tetragonal tetrasulphur dinitride (S4N2) (P4_2nm, #102) was studied in r2SCAN, where its net spin moment equals 0.00 μB per atom.
Within r2SCAN, byströmite (magnesium antimonate) is found to have a net spin moment of 0.00 μB per atom.
Within r2SCAN, the (0001) rhombohedral Li2Mg3Si2 surface (R-3m, #166) is found to have a WF of 2.90 eV.
Within diffusion Monte Carlo on cohesion (with LDA's fixed nodes, against r2SCAN), monoclinic K4Na2TeO6 (P2_1/c, #14) is found to have a change in cohesive energy on going from DFT to diffusion QMC of -0.09 eV per atom.
Within r2SCAN, orthorhombic MnNiGe (Pnma, #62) is found to have a theoretical density of 7.81 g/cc, an energy relative to competing phases of 13 meV/atom, an atomisation energy per atom of 4.23 eV per atom and a DOS at the Fermi level of 0.45 per eV per atom.
Within r2SCAN, tetragonal Ti8N5 (P-4m2, #115) is found to have a bulk modulus B_0 of 220 GPa.
Within r2SCAN+U, cubic ZnMnFe4O8 (F-43m, #216) is found to have a highest magnetic moment on any atom of 4.00 μ_B, a volume magnetization μ_0M of 1.14 T and a ferromagnetic stabilization energy relative to the lowest competing magnetic order of -113 meV per magnetic atom. Measurements on Mn0.5Zn0.5Fe2O4 (alloy, Fd-3m) find a saturation magnetisation of 0.25 T (ceramic).
Within r2SCAN+DMFT at 600 K with a fixed double counting, paramagnetic, C14 WFe2 is found to have a DMFT gap in the paramagnetic phase of 0.0 eV, a maximum instantaneous local moment along a single axis (DMFT) of 1.92 μ_B and a local magnetic moment at long times in dynamical mean-field theory of 0.66 μ_B.
TlAgS (Pnma) was studied in HSE06+D3, where its ΔH_f equals -0.24 eV per atom. Experimentally, TlAgS (Pnma) has a formation enthalpy of -72.91 kJ/mol, or -0.2519 eV/atom (298 K, EMF).
Within r2SCAN, L12 Fe3Ga (Pm-3m, #221) is found to have a ΔH_f of -0.13 eV per atom.
Fe7Al3 (C2/m) was studied in PBEsol+DMFT at 600 K with a fixed double counting, paramagnetic, where its DMFT gap in the paramagnetic phase equals 0.0 eV, its maximum instantaneous local moment along a single axis (DMFT) equals 2.41 μ_B and its DMFT long-time local moment along one axis in the paramagnetic state, maximum over sites equals 1.97 μ_B.
Within r2SCAN, the (110) cubic PdCdSb surface (F-43m, #216) is found to have an E_surf of 0.79 J/m^2.
Within r2SCAN, tetragonal Zr3TiO8 (I-42m, #121) is found to have an ion-clamped dielectric constant (r²SCAN) of 5.25.
the (013) orthorhombic Ta4BeB3 surface (Pmm2, #25) was studied in r2SCAN, where its E_surf equals 3.73 J/m^2.
orthorhombic Ba2NbO3N (Cmcm, #63) was studied in derived from DFT (r2SCAN), where its energy gap E_g of the r²SCAN calculation used as input to G₀W₀ equals 0.98 eV.
Within r2SCAN+rVV10, cubic Ag3MoTe4 (P-43m, #215) is found to have a volume of 32.1 Å³/atom.